Calculated properties

Crystal  Symmetry  System  Theory  Remark  Result  experimental value
VRh$_{3}$  P6$_{3}$/mmc  -  HSE03  -  density of states within about 0.4 eV of the Fermi level 0.565 states/eV per atom  -
Mo$_{3}$VS$_{3}$Se$_{5}$  P3m1  -  r²SCAN  -  density of states within about 0.4 eV of the Fermi level 0.194 states/eV per atom; spin polarisation near the Fermi level -14.81 %; largest spin moment on one atom 1.042 μB  -
Mg5Pd  P31m  -  rMS-RPBEl  -  density of states within about 0.4 eV of the Fermi level 0.377 states/eV per atom  -
CaZnGa$_{3}$(100) slab  I4mm  4.1 Å thick layer  r²SCAN+SOC  -  density of states within about 0.2 eV of the Fermi level 0.448 states/eV per atom  -
InGa$_{2}$AlSe$_{6}$(110) slab  C2/c  8.4 Å thick layer  r²SCAN  -  electron affinity 4.35 eV  -
MgPd$_{2}$Ag$_{6}$(001) slab  C2/m  12.0 Å thick layer  r²SCAN  -  density of states within about 0.2 eV of the Fermi level 0.285 states/eV per atom  -
Heusler TiNi$_{2}$Al(110) slab  -  8.2 Å thick layer  PBEsol  -  density of states within about 0.2 eV of the Fermi level 0.720 states/eV per atom  -
Pd$_{3}$Ag$_{2}$Hg$_{2}$  C2/c  -  PET-MAD-S 1.6 (machine-learned potential)  -  shear modulus (Hill average) 31.05 GPa; Young's modulus (Hill average) 85.57 GPa; highest zone-centre vibration of the computed cell 172.5 cm⁻¹; Poisson's ratio (Hill average) 0.378; longitudinal speed of sound in a polycrystal 3.494 km/s; transverse speed of sound in a polycrystal 1.548 km/s  -
Zr$_{4}$N$_{3}$  P$\bar{1}$  P-for-N substitution (site 1 of 2), site fraction 1/12  HSE06  -  density of states within about 0.4 eV of the Fermi level 0.313 states/eV per atom  -
MgMnBi2S4Br2  C2/m  P substituting for S (4-fold site), 1 in 12  SCAN0  not the ground state  calculated gap between filled and empty levels 1.470 eV; net spin moment of the cell 14 μB; largest spin moment on one atom 4.551 μB  -
Ta2WCN2  P1, No. 1  S incorporated on the N sublattice (S_N) (site 2 of 2), 1 out of 12  HISS  -  density of states within about 0.4 eV of the Fermi level 0.137 states/eV per atom  -
MgS(100) slab  P4$_{2}$/mnm  10.2 Å thick layer  HSE06  -  calculated smallest direct gap 4.684 eV  -
YNiGeSi  Cmcm  -  PBEsol  doubtful: it includes the strain energy of another functional's geometry  formation energy -0.88 eV/atom  -
K$_{2}$AuAgO$_{4}$  Pm  Hg-for-Ag substitution, site fraction 1/4  HSE06  -  lattice constant a 5.979 Å; lattice constant b 4.346 Å; lattice constant c 12.11 Å; mean distance from the doped site to its 4 nearest neighbours 2.105 Å; change in volume per atom 0.870 %  -
wurtzite CdO  P63mc  (11-20) surface, 7.2 Å film  r²SCAN  doubtful: it includes the strain energy of another functional's geometry  surface energy 0.95 J/m2  CdO (Fm-3m): mean surface energy = 0.5 J/m² (rough surface enthalpy from heat of dissolution of powder, heat of solution calorimetry)
Mg3ZnAl3Ge2  P-62m  (10-10) surface, 17.5 Å film  vdW-DF-cx  -  density of states within about 0.2 eV of the Fermi level 0.300 states/eV per atom  -
V3Cr2Al  P4/mmm  -  AM05  -  density of states within about 0.4 eV of the Fermi level 0.866 states/eV per atom  -
Pd$_{20}$Te$_{7}$  R$\bar{3}$  I-for-Te substitution (12-fold site), site fraction 1/14  HSE06  -  substitution energy 1.53 eV  -
fcc Ni  -  substitutional Hf atom, site fraction 1/27  OFR2  doubtful: it includes the strain energy of another functional's geometry  substitution energy -1.10 eV  -
SrZnBiSb(100) slab  I4/mmm  6.7 Å thick layer  HSE06  -  calculated band gap 0.00 eV  -
Ni2AsSe2  P63/mmc  sheet, 1 layer  r²SCAN  -  work function 5.33 eV  -
BaZnTiSe$_{4}$(100) slab  P4/nbm  8.1 Å thick layer  HISS  doubtful: it includes the strain energy of another functional's geometry  surface energy 0.19 J/m2  -
cubic Hf$_{3}$N$_{4}$  I$\bar{4}$3d  Mn-for-Hf substitution, 4.17% Mn substitution  DSH  doubtful: the moment doesn't fit the electron count, so bands are partly filled on this k-mesh  calculated widest gap near the Fermi level 1.161 eV; calculated gap between filled and empty levels 0.000 eV; net spin moment of the cell 3.75 μB; largest spin moment on one atom 4.019 μB  undoped Hf3N4 (I-43d): band gap = 1.8 eV (at an unstated temperature, by x-ray absorption and emission)
tetragonal perovskite SrRuO$_{3}$  I4/mcm  -  PBEsol+SOC  -  density of states within about 0.4 eV of the Fermi level 0.561 states/eV per atom; largest spin moment on one atom 1.146 μB; largest orbital moment on one atom, in size 0.005 μB  SrRuO3 (perovskite, Pnma): ordered moment = 1.4 μB (for Ru, neutron diffraction)
Ca$_{2}$Zn$_{2}$SiGe  P$\bar{6}$m2  -  r²SCAN  -  formation energy -0.57 eV/atom  -
CaY$_{2}$Cu$_{6}$(10$\bar{1}$0) slab  P6/mmm  12.5 Å thick layer  HSE06  -  work function 3.60 eV  -
BaSiSe$_{3}$  C2/m  Al-for-Si substitution, site fraction 1/8  HSE06  doubtful: the run may have ended in a false, metastable or unconverged electronic or spin state  calculated widest gap near the Fermi level 2.894 eV  -
CoNiCu$_{6}$(11$\bar{2}$0) slab  R3m  3.7 Å thick layer  r²SCAN  -  surface energy 1.99 J/m2  -
α-quartz GeO2  P3121  Ni substituting for Ge, 11.1% Ni  HSE06  -  calculated widest gap near the Fermi level 1.565 eV; calculated gap between filled and empty levels 1.565 eV; net spin moment of the cell 4 μB; largest spin moment on one atom 2.197 μB  undoped GeO2 (hexagonal, quartz type, P3121): band gap = 6.6 eV
Y3CuZn2  P4/mmm  (110) surface, 9.8 Å film  PBEsol  -  surface energy 1.17 J/m2  -
La$_{2}$Pt$_{2}$In  P4/mbm  -  PET-MAD-S 1.6 (machine-learned potential)  -  elastic constant C44 33.63 GPa; Poisson's ratio (Hill average) 0.347; longitudinal speed of sound in a polycrystal 3.385 km/s; transverse speed of sound in a polycrystal 1.636 km/s; elastic Debye temperature 187.7 K  -
Sr$_{9}$YAg$_{4}$Zn$_{2}$  Cm  distant dopant pair  PET-MAD-S 1.6 (machine-learned potential)  -  interaction energy of the pair (negative for attraction) -0.016 eV  -